Calculated properties

compound, space group, method, remark, result, measured
CoFeMn, I4mm, PET-OMat-S (machine-learned potential), -, GH 82.07 GPa; aggregate Young's modulus Y (VRH) 198.5 GPa; elastic tensor component C11 190.1 GPa; elastic tensor component C12 84.38 GPa; elastic tensor component C13 74.97 GPa; elastic tensor component C33 176.4 GPa, -
In5AlGa2Te8, C2, PET-OMat-S (machine-learned potential), -, GH 12.23 GPa; aggregate Young's modulus Y (VRH) 30.16 GPa; ω_max(Γ) of the simulation cell 200.1 cm-1; Voigt-Reuss-Hill Poisson ratio ν_VRH 0.233; polycrystalline longitudinal elastic wave velocity vl 2.482 km s⁻¹; S-wave velocity of the polycrystalline material 1.464 km s⁻¹, -
AgCuAl, Imm2, PET-MAD-S 1.6 (machine-learned potential), doubtful, GH 42.46 GPa; aggregate Young's modulus Y (VRH) 112.6 GPa; Voigt-Reuss-Hill Poisson ratio ν_VRH 0.326; polycrystalline longitudinal elastic wave velocity vl 4.634 km s⁻¹; S-wave velocity of the polycrystalline material 2.353 km s⁻¹; Debye characteristic temperature from elastic data 323.3 K, -
CrMo3, Fm-3m, MACE-MPA-0 (machine-learned potential), -, GH 107.9 GPa; aggregate Young's modulus Y (VRH) 289.3 GPa; ω_max(Γ) of the simulation cell 223.6 cm-1; mixing energy relative to Cr and Mo in the Im-3m structure 62.66 meV atom⁻¹; Voigt-Reuss-Hill Poisson ratio ν_VRH 0.341; polycrystalline longitudinal elastic wave velocity vl 6.817 km s⁻¹, -
InGa4As3Sb2, Imm2, PET-OMat-S (machine-learned potential), -, GH 28.96 GPa; aggregate Young's modulus Y (VRH) 72.66 GPa; Voigt-Reuss-Hill Poisson ratio ν_VRH 0.255; empirical Vickers hardness estimate 4.373 GPa; polycrystalline longitudinal elastic wave velocity vl 4.104 km s⁻¹; S-wave velocity of the polycrystalline material 2.355 km s⁻¹, -
MoNb2W2, I4/mmm, SevenNet-0 (machine-learned potential), -, GH 33.32 GPa; aggregate Young's modulus Y (VRH) 95.60 GPa; elastic tensor component C11 298.4 GPa; elastic tensor component C12 229.9 GPa; elastic tensor component C13 213.8 GPa; elastic tensor component C33 290.5 GPa, -
Co5PdPt4, P4/mmm, EAM (force field), -, GH 66.32 GPa; aggregate Young's modulus Y (VRH) 181.2 GPa; elastic tensor component C11 334.2 GPa; elastic tensor component C12 153.5 GPa; elastic tensor component C13 201.3 GPa; elastic tensor component C33 252.5 GPa, -
cubic calcium stannate, -, SevenNet-0 (machine-learned potential), -, GH 85.51 GPa; aggregate Young's modulus Y (VRH) 215.8 GPa; elastic tensor component C11 291.3 GPa; elastic tensor component C12 80.62 GPa; elastic tensor component C44 74.36 GPa; Voigt-Reuss-Hill Poisson ratio ν_VRH 0.262, "CaSnO3 (Pnma): shear modulus 89.3 GPa (powder, ultrasonic interferometry)"
BiSbSeTe2, R3m, PBE+D3(BJ), -, GH 24.50 GPa; aggregate Young's modulus Y (VRH) 60.76 GPa; elastic tensor component C11 82.73 GPa; elastic tensor component C12 20.02 GPa; elastic tensor component C13 26.36 GPa; elastic tensor component C33 48.21 GPa, -
Li2La2In11Ga, Fmm2, PET-OMat-S (machine-learned potential), -, GH 19.08 GPa; aggregate Young's modulus Y (VRH) 49.98 GPa; ω_max(Γ) of the simulation cell 218.1 cm-1; ΔE_mix vs. P4/mmm LiLaIn6 and P4/mmm LiLaGa6 7.813 meV atom⁻¹, -
CGeRe2Y, Cmcm, PET-MAD-S 1.6 (machine-learned potential), -, GH 68.12 GPa; aggregate Young's modulus Y (VRH) 182.6 GPa; ω_max(Γ) of the simulation cell 788.8 cm-1; Voigt-Reuss-Hill Poisson ratio ν_VRH 0.340; polycrystalline longitudinal elastic wave velocity vl 4.966 km s⁻¹; S-wave velocity of the polycrystalline material 2.445 km s⁻¹, -
fergusonite YNbO4, C2/c, SevenNet-0 (machine-learned potential), -, GH 50.82 GPa; aggregate Young's modulus Y (VRH) 134.9 GPa; Voigt-Reuss-Hill Poisson ratio ν_VRH 0.328; polycrystalline longitudinal elastic wave velocity vl 6.104 km s⁻¹; S-wave velocity of the polycrystalline material 3.091 km s⁻¹; Debye characteristic temperature from elastic data 441.1 K, -
F9Sc2Y, P-3m1, DFT (PBE), -, GH 35.83 GPa; aggregate Young's modulus Y (VRH) 93.92 GPa; ω_max(Γ) of the simulation cell 607.9 cm-1; ΔE_mix vs. Pm-3m ScF3 and Pm-3m YF3 0.031 meV atom⁻¹; Voigt-Reuss-Hill Poisson ratio ν_VRH 0.311; polycrystalline longitudinal elastic wave velocity vl 6.985 km s⁻¹, -
wurtzite magnesium selenide, -, DFT (PBEsol), -, GH 14.47 GPa; aggregate Young's modulus Y (VRH) 39.46 GPa; elastic tensor component C11 69.21 GPa; elastic tensor component C12 41.34 GPa; elastic tensor component C13 35.83 GPa; elastic tensor component C33 68.09 GPa, -
Cd2MgO6Zn3, R3, SevenNet-0 (machine-learned potential), -, GH 31.11 GPa; aggregate Young's modulus Y (VRH) 85.41 GPa; ω_max(Γ) of the simulation cell 528.7 cm-1; ΔE_mix vs. P3m1 MgZnO2 and P3m1 CdZnO2 -0.044 meV atom⁻¹; Voigt-Reuss-Hill Poisson ratio ν_VRH 0.372; polycrystalline longitudinal elastic wave velocity vl 5.316 km s⁻¹, -
NaBiF4 (sodium bismuth fluoride), R-3m, DFT (PBE), -, GH 22.89 GPa; aggregate Young's modulus Y (VRH) 58.76 GPa; elastic tensor component C11 102.3 GPa; elastic tensor component C12 44.61 GPa; elastic tensor component C13 23.12 GPa, -
AsGaSc2Ta2, F222, PET-OMAD-S (machine-learned potential), -, GH 81.22 GPa; aggregate Young's modulus Y (VRH) 201.2 GPa, -
AlAsGa2P2, Imm2, PET-OMat-S (machine-learned potential), -, GH 45.16 GPa; aggregate Young's modulus Y (VRH) 112.1 GPa; Voigt-Reuss-Hill Poisson ratio ν_VRH 0.241; empirical Vickers hardness estimate 6.818 GPa; polycrystalline longitudinal elastic wave velocity vl 5.858 km s⁻¹; S-wave velocity of the polycrystalline material 3.421 km s⁻¹, -
CoCu, P2/m, SevenNet-0 (machine-learned potential), -, GH 47.22 GPa; aggregate Young's modulus Y (VRH) 129.2 GPa; Voigt-Reuss-Hill Poisson ratio ν_VRH 0.369; polycrystalline longitudinal elastic wave velocity vl 5.040 km s⁻¹; S-wave velocity of the polycrystalline material 2.299 km s⁻¹; Debye characteristic temperature from elastic data 342.9 K, -
C7Si6Ti, R3m, SevenNet-0+D3(BJ) (machine-learned potential), -, GH 91.97 GPa; aggregate Young's modulus Y (VRH) 241.4 GPa; elastic tensor component C11 369.2 GPa; elastic tensor component C12 154.8 GPa; elastic tensor component C13 116.7 GPa; elastic tensor component C33 416.8 GPa, -
N4Si2Sn, Pm, DFT (PBEsol), -, GH 72.83 GPa; aggregate Young's modulus Y (VRH) 187.2 GPa; ω_max(Γ) of the simulation cell 983.9 cm-1; Voigt-Reuss-Hill Poisson ratio ν_VRH 0.285; empirical Vickers hardness estimate 11.00 GPa; polycrystalline longitudinal elastic wave velocity vl 7.295 km s⁻¹, -
InGaAsBi, R3m, DFT (PBEsol), doubtful, GH 21.02 GPa; aggregate Young's modulus Y (VRH) 54.97 GPa; elastic tensor component C11 77.61 GPa; elastic tensor component C12 35.86 GPa; elastic tensor component C13 27.62 GPa; elastic tensor component C33 91.21 GPa, -
Ag4OS7Si2Zn2, P1, MACE-MPA-0+D3(BJ) (machine-learned potential), -, GH 14.83 GPa; aggregate Young's modulus Y (VRH) 40.80 GPa; ω_max(Γ) of the simulation cell 788.8 cm-1; ΔE_mix vs. Pc Ag2ZnSiO4 and Pc Ag2ZnSiS4 26.02 meV atom⁻¹; Voigt-Reuss-Hill Poisson ratio ν_VRH 0.376; polycrystalline longitudinal elastic wave velocity vl 4.031 km s⁻¹, -
Nb3Co5Ni3, Cm, MACE-MPA-0 (machine-learned potential), -, GH 97.96 GPa; aggregate Young's modulus Y (VRH) 256.1 GPa; ω_max(Γ) of the simulation cell 236.4 cm-1; ΔE_mix vs. C2/m Nb3Co8 and C2/m Nb3Ni8 -0.976 meV atom⁻¹, -